Computed values

RbLi2BrCl2 (Immm), -0.8% uniaxial strain along [010] by r²SCAN → electron band mass 0.41 m_e
chalcopyrite AgAlSe2 (I-42d), +1% biaxial strain in the (001) plane, other dimensions held by HSE06 → computed direct band gap 2.270 eV, total energy per atom referenced to zero strain 1.749 meV atom⁻¹, avg. in-plane stress (+ = tension) 1.173 GPa [measured: unstrained AgAlSe2 (I-42d): band gap 2.55 eV]
B₃N₂As (R32), biaxially strained by -1.5% in the (0001) plane by GFN1-xTB (tight binding) (remark: doubtful: it relaxed to a cell whose proportions differ from the given one's by over 8%) → mean atomic volume 11.8 Å^3/atom
Fe₃Ge (Pm3̄m), -1% strain applied along the [001] axis by LDA → near-Fermi-level density of states (DOS, window half-width ≈ 0.2 eV) 1.168 states/eV per atom, mean Fermi speed 1.848 10⁵ m/s, spin polarization near EF -41.82 %, largest local magnetic moment (spin contribution) 1.893 Bohr magnetons, MAE (positive for easy axis) -0.018 meV atom⁻¹, magneto-crystalline anisotropy energy (MAE) per volume (positive values favour an easy axis) -0.259 MJ/m³ [measured: unstrained Fe3Ge (Pm-3m): ordered moment 2.2 μB (for Fe, magnetization and Mossbauer spectroscopy)]
C₄H₇I₂NS₂ (Cc), 2.5 GPa by PBEsol+D3 → computed direct band gap 2.022 eV
InAl₃N₂P₂ (Cmm2) by GGA-PBEsol → ΔEf -0.56 eV per atom
SnSi₇C₃Ge₅ (R3m) by GGA-PBEsol → ΔEf 0.33 eV per atom
molybdenum trisulfide (Pnma) by r2SCAN+rVV10 → computed direct band gap 1.089 eV
tin disulfide (Fd3̄m) by r²SCAN → isotropic Poisson ratio (VRH) 0.230, longitudinal wave velocity of the polycrystalline aggregate 4.457 km s⁻¹, transverse acoustic velocity vT in polycrystalline form 2.641 km s⁻¹, Debye temperature from elastic constants 303.4 K
Ge₂Sn₃ZnO₆ (P4mm), 1 GPa by DD-PBE0 → computed band-gap energy 1.27 eV
Fe₄Pt₃Pd (C2/m) by PET-OMat-S (machine-learned potential) → bulk modulus B 217 GPa
CuSn2Sb3 (Cm), +0.5% biaxial strain in the (001) plane by PET-OMat-S (machine-learned potential) → mean atomic volume 32.8 Å^3/atom
xenon dichloride (I4/mmm) by r2SCANh → computed direct band gap 4.345 eV
Ta₄VW₅ (P4/mmm) by r2SCAN+rVV10 → near-Fermi-level density of states (DOS, window half-width ≈ 0.2 eV) 0.714 states/eV per atom
Bi₂Si₃O₉ (P6₃/m), biaxially strained by +0.75% in the (101̄0) plane by B3PW91 → computed band-gap energy 5.40 eV
Cd₆SnSiNF (F4̄3m) by r2SCAN+SOC → computed band-gap energy 0.00 eV